crystal; space group; system; method; volume per atom [A^3/atom]; experimental value
hexagonal BeNi3Sc3Si2; P-62m, hexagonal; -; r2SCAN; 14; -
trigonal LiNbO3; P-3, trigonal; -; HSE06; 12; LiNbO3 (R3c): volume = 10.62 Å³/atom (300 K, diffraction)
orthorhombic Nb3Si; Cmmm, orthorhombic; -; r2SCAN; 17; Nb3Si (Pm-3m): volume = 18.79 Å³/atom (diffraction)
LuAuPb; Pnma; no spin; r2SCAN; 24; -
orthorhombic Co2Nb3Si3; Cmcm, orthorhombic; -; PBE; 14; -
trigonal Au3O2Rb; P-3m1, trigonal; -; PBE; 27; -
tetragonal GdSiTi; P4/nmm, tetragonal; -; r2SCAN; 21; -
Sr2SiS4; Fd-3m; -; r2SCAN; 25; -
RbBS3; P21/c; -; r2SCAN; 24; volume = 23.33 Å³/atom (diffraction)
hexagonal CrGe3Pr; P6_3/mmc, hexagonal; -; r2SCAN; 20; volume = 18.63 Å³/atom (295 K, diffraction)
tetragonal AcGeLiO4; I-4, tetragonal; -; r2SCAN; 14; -
cubic AlCu4Sc; F-43m, cubic; -; r2SCAN; 14; -